Formula	Space group	Functional	Remark	V/N [Å³ per atom]	measured
ordered Mg<sub>0.5</sub>Cd<sub>0.5</sub>SnO<sub>3</sub>	R3	CAM-B3LYP	-	12.1	-
Au<sub>5</sub>CoCu<sub>2</sub>Sc<sub>8</sub>	I4/mmm	DFT (PBEsol)	-	17.8	-
AlBiO<sub>3</sub>	C2/m	DFT (PBEsol)	-	12.1	-
D022 Pd<sub>3</sub>V	-	DFT (PBEsol)	not the ground state	14.0	volume = 14.34 Å³/atom (diffraction)